Simulation summary

We ran LDA on rhombohedral Pb$_2$NH (space group #166) and found that its DOS within ~0.2 eV of E$_F$ is 0.239 states/eV per atom and its average Fermi velocity is 8.549 10⁵ m/s. We ran r²SCAN on hexagonal close-packed Na and found that its DOS within ~0.2 eV of E$_F$ is 0.456 states/eV per atom, its average Fermi velocity is 10.87 10⁵ m/s, its Drude plasma energy ħω_p averaged over directions is 6.110 eV, its ħω_p,ab is 6.107 eV, its Drude ħω_p (c-axis component) is 6.117 eV and its directionally averaged resistivity–mean free path product is 14.28 10⁻¹⁶ Ω m². Experimentally, Na (Im-3m) has a plasma energy of 5.91 eV (from optical plasma edge, core polarisation neglected). Experimentally, Na (bcc, Im-3m) has a plasma energy of 5.71 eV (optical). When cubic LuH$_2$ (at 2 GPa) is calculated with r²SCAN, the DOS within ~0.2 eV of E$_F$ is 0.178 states/eV per atom, the average Fermi velocity is 7.746 10⁵ m/s, the Drude plasma energy ħω_p averaged over directions is 5.318 eV and the directionally averaged resistivity–mean free path product is 13.75 10⁻¹⁶ Ω m². We ran LDA on epsilon-TiH$_2$ (space group #139) ([001]–[110] shear strain: +2.25%) and found that its DOS within ~0.2 eV of E$_F$ is 0.391 states/eV per atom, its average Fermi velocity is 2.396 10⁵ m/s, its Drude plasma energy ħω_p averaged over directions is 3.142 eV, its directionally averaged resistivity–mean free path product is 14.89 10⁻¹⁶ Ω m², its energy difference ΔE with respect to the unstrained lattice is 0.114 meV/atom and its shear stress is 0.455 GPa. We ran GGA-PBE on diamond cubic Sn (at 4 GPa) and found that its DOS within ~0.2 eV of E$_F$ is 0.040 states/eV per atom. When tetragonal VMoN (space group #109) is calculated with r²SCAN, the DOS within ~0.2 eV of E$_F$ is 0.439 states/eV per atom, the Drude plasma energy ħω_p averaged over directions is 3.300 eV, the ħω_p,ab is 3.294 eV, the Drude ħω_p (c-axis component) is 3.314 eV, the directionally averaged resistivity–mean free path product is 16.43 10⁻¹⁶ Ω m² and the ρ$_{0λ}$ within the basal plane is 17.26 10⁻¹⁶ Ω m². We ran GGA-PBEsol on trigonal SrAl$_2$Si$_2$ (space group #164) and found that its DOS within ~0.2 eV of E$_F$ is 0.150 states/eV per atom, its Hill-averaged shear modulus G$_H$ is 38.87 GPa, its polycrystalline Young's modulus (Hill) is 96.55 GPa, its c$_{11}$ is 129.8 GPa, its c$_{12}$ is 41.30 GPa and its c$_{13}$ is 30.33 GPa. We ran BLYP on IrAg (space group P-6m2) (on the lattice of IrCu) and found that its DOS within ~0.2 eV of E$_F$ is 1.154 states/eV per atom, its average Fermi velocity is 3.296 10⁵ m/s, its Drude plasma energy ħω_p averaged over directions is 6.906 eV, its ħω_p,ab is 7.442 eV, its Drude ħω_p (c-axis component) is 5.683 eV and its directionally averaged resistivity–mean free path product is 5.828 10⁻¹⁶ Ω m². When theta-Al$_2$Cu is calculated with GGA-PBEsol, the DOS within ~0.2 eV of E$_F$ is 0.339 states/eV per atom, the Hill-averaged shear modulus G$_H$ is 43.42 GPa, the polycrystalline Young's modulus (Hill) is 115.0 GPa, the c$_{11}$ is 182.5 GPa, the c$_{12}$ is 77.29 GPa and the c$_{13}$ is 66.08 GPa. Experimentally, Al2Cu (I4/mcm) has a shear modulus of 41.4 GPa (4.2 K, ultrasonic pulse-echo) and a Young's modulus of 110 GPa. We ran GGA-PBE on TiMoC (space group R3m) and found that its DOS within ~0.2 eV of E$_F$ is 0.723 states/eV per atom and its average Fermi velocity is 2.627 10⁵ m/s. We ran r²SCAN on hexagonal ordered Hf$_{0.5}$Zr$_{0.5}$N (space group #187) and found that its DOS within ~0.2 eV of E$_F$ is 0.256 states/eV per atom. When cubic Mo$_3$Ag (space group #221) is calculated with PW91, the DOS within ~0.2 eV of E$_F$ is 0.606 states/eV per atom and the average Fermi velocity is 6.392 10⁵ m/s. We ran WC on ZrWN (space group P3m1) (on the lattice of TiWN) and found that its DOS within ~0.2 eV of E$_F$ is 0.310 states/eV per atom and its average Fermi velocity is 6.741 10⁵ m/s. When Ru2RhPt (space group I4/mmm) is calculated with GGA-PBE, the DOS within ~0.2 eV of E$_F$ is 1.308 states/eV per atom and the average Fermi velocity is 4.610 10⁵ m/s. When cubic HfN (space group #225) (fixed HfC cell) is calculated with BLYP, the DOS within ~0.2 eV of E$_F$ is 0.352 states/eV per atom and the average Fermi velocity is 9.818 10⁵ m/s. We ran GGA-PBEsol on TaHfC2 (space group P-3m1) (on the lattice of TaNbC2) and found that its DOS within ~0.2 eV of E$_F$ is 0.287 states/eV per atom, its average Fermi velocity is 5.929 10⁵ m/s, its Drude plasma energy ħω_p averaged over directions is 5.113 eV, its ħω_p,ab is 5.152 eV, its Drude ħω_p (c-axis component) is 5.035 eV and its directionally averaged resistivity–mean free path product is 12.25 10⁻¹⁶ Ω m². When B2 ZrRu (space group Pm-3m) is calculated with r²SCAN, the DOS within ~0.2 eV of E$_F$ is 0.258 states/eV per atom, the average Fermi velocity is 7.454 10⁵ m/s, the Drude plasma energy ħω_p averaged over directions is 4.758 eV and the directionally averaged resistivity–mean free path product is 17.57 10⁻¹⁶ Ω m². When face-centered cubic Re is calculated with rVV10, the DOS within ~0.2 eV of E$_F$ is 0.883 states/eV per atom, the average Fermi velocity is 7.029 10⁵ m/s, the Hill-averaged shear modulus G$_H$ is 178.1 GPa, the polycrystalline Young's modulus (Hill) is 456.8 GPa, the c$_{11}$ is 529.1 GPa and the c$_{12}$ is 260.7 GPa. When Re (P63/mmc) is measured, the shear modulus is 178.6 GPa. When Re (hcp, P63/mmc) is measured, the Young's modulus is 460 GPa (293 K, in tension). We ran r²SCAN on NiAs-type SnCu (space group P63/mmc) and found that its DOS within ~0.2 eV of E$_F$ is 0.461 states/eV per atom, its Drude plasma energy ħω_p averaged over directions is 8.976 eV, its ħω_p,ab is 9.469 eV, its Drude ħω_p (c-axis component) is 7.899 eV, its directionally averaged resistivity–mean free path product is 7.333 10⁻¹⁶ Ω m² and its ρ$_{0λ}$ within the basal plane is 6.771 10⁻¹⁶ Ω m². We ran GGA-PBEsol on γ-CuTi-type ZrAg and found that its DOS within ~0.2 eV of E$_F$ is 0.554 states/eV per atom, its average Fermi velocity is 5.033 10⁵ m/s, its Drude plasma energy ħω_p averaged over directions is 4.620 eV, its ħω_p,ab is 4.730 eV, its Drude ħω_p (c-axis component) is 4.391 eV and its directionally averaged resistivity–mean free path product is 12.57 10⁻¹⁶ Ω m². When NaTl-type LiCd is calculated with r²SCAN, the DOS within ~0.2 eV of E$_F$ is 0.314 states/eV per atom, the average Fermi velocity is 10.87 10⁵ m/s, the Drude plasma energy ħω_p averaged over directions is 7.462 eV and the directionally averaged resistivity–mean free path product is 10.15 10⁻¹⁶ Ω m². We ran LAK on cubic YB$_6$ (space group #221) (+3% biaxial strain parallel to (001)) and found that its DOS within ~0.2 eV of E$_F$ is 0.125 states/eV per atom. We ran GGA-PBE on tetragonal NaAlSi (space group #129) (+2% biaxial strain parallel to (001)) and found that its DOS within ~0.2 eV of E$_F$ is 0.139 states/eV per atom. We ran r²SCAN on trigonal HfMoCN (space group #156) and found that its DOS within ~0.2 eV of E$_F$ is 0.362 states/eV per atom and its average Fermi velocity is 3.556 10⁵ m/s.